Calculated properties

Formula  Space group  Functional  Result  measured
InGa4BN6  Cm  DFT (PBEsol)  D$_{calc}$ 6.128 g/cm3; nearest-neighbor distance averaged over all atoms 1.831 Å; lattice constant a 11.65 Å; length of lattice vector b 3.153 Å; lattice parameter c 7.473 Å; lattice parameter β (conventional cell) 105.3 degrees  -
rhombohedral AgCrS$_2$ (silver chromium disulfide)  R3m  DFT (PBE)  D$_{calc}$ 5.046 g/cm3; nearest-neighbor distance averaged over all atoms 2.412 Å; lattice constant a 3.542 Å; lattice parameter c 20.35 Å; Ag-site bond length averaged over the 5 nearest neighbours 2.737 Å  a = 3.498, c = 20.537 Å (rhombohedral, 300 K, hexagonal setting, neutron powder diffraction)